1. zinc-blende ZnSe in F-43m, at 1 GPa: DFT-PBE harmonic average of the effective mass of holes over crystal directions 0.223 m0 [experiment: ZnSe (zincblende, F-43m) at ambient pressure: hole mass = 0.6 m_e (300 K)]
2. Ga3Pt2 in P-3m1, no. 164: PET-MAD-S 1.6 (machine-learned potential) average volume per atom 16.4 A^3/atom [experiment: volume = 15.95 Å³/atom (diffraction)]
3. AlNiRuTi in P4mm, no. 99: WC calculated band-gap energy 0.00 eV
4. Mg2Ni3B in R-3m: DFT-PBE near-Fermi-level density of states (DOS, window half-width ≈ 0.2 eV) 0.494 states/eV per atom
5. B3N2P in I-4m2, no. 119, on the lattice of B3N2As: DFT (LDA) (remark: doubtful) harmonic average of the effective mass of holes over crystal directions 0.302 m0
6. NaZnSb in P4/nmm, -2% biaxial strain in the (001) plane: DFT (LDA) (remark: doubtful) near-Fermi-level density of states (DOS, window half-width ≈ 0.2 eV) 0.064 states/eV per atom
7. GaBAs2 in P-4m2, no. 115: PET-MAD-S 1.6 (machine-learned potential) average volume per atom 17.9 A^3/atom
8. rock-salt KBr in Fm-3m: DFT-PBEsol K0 16 GPa [experiment: bulk modulus = 14.8 GPa (NaCl structure, 298 K, adiabatic)]
9. delafossite cuprous aluminate in R-3m, no. 166, at 12 GPa: DFT-PBEsol (remark: without LO-TO splitting) highest-frequency Γ mode without LO–TO splitting 807 cm⁻¹ [experiment: CuAlO2 (delafossite, R-3m) at ambient pressure: highest zone-centre phonon = 767 cm⁻¹ (powder, Raman spectroscopy)]
10. AlInP2 in P3m1, no. 156: DFT-PBEsol (remark: without LO-TO splitting) highest-frequency Γ mode without LO–TO splitting 410 cm⁻¹
11. Zn5Sr in P6/mmm, no. 191: DFT-PBEsol near-Fermi-level density of states (DOS, window half-width ≈ 0.2 eV) 0.374 states/eV per atom, direction-averaged Drude plasma frequency 6.007 eV, bare in-plane plasma frequency ωp,ab 5.646 eV, free-carrier plasma energy in the c direction 6.671 eV, (ρλ)_avg over directions 12.24 10⁻¹⁶ Ω m², ρλ perpendicular to the c-axis 13.15 10⁻¹⁶ Ω m²
12. Be8SeS7 in F-43m, no. 216: PET-MAD-S 1.6+D3(BJ) (machine-learned potential) average volume per atom 14.5 A^3/atom